Calculated properties

Q: What does SevenNet-l3i5 (machine-learned potential) give for RuCo2 [P-3m1]?
A: The volume is 12.1 Å³ per atom.

In experiments on Bi (R-3m), the volume is 35.38 Å³/atom (diffraction).
Task: estimate the LDA result for cubic bismuth [#229].
Answer: volume 29.7 Å³ per atom

Measurements on Sr2NCl (R-3m) find a volume of 22.81 Å³/atom (diffraction).
Q: What does PET-MAD-S 1.6 (machine-learned potential) give for Sr2NCl [R-3m]?
A: The volume is 23.2 Å³ per atom.

Task: estimate the LDA result for WMoS2Te2 [P-6m2] (-3% uniaxial strain along [1-100]).
Answer: volume 19.8 Å³ per atom